First-principles data

[DFT-LDA] high quartz (SiO2), +1.5% strain applied along the [1-100] axis: calculated minimum direct band gap = 7.090 eV [measured: unstrained SiO2 (P42/mnm): optical gap 8.75 eV (single crystal, 290 K, optical absorption threshold)]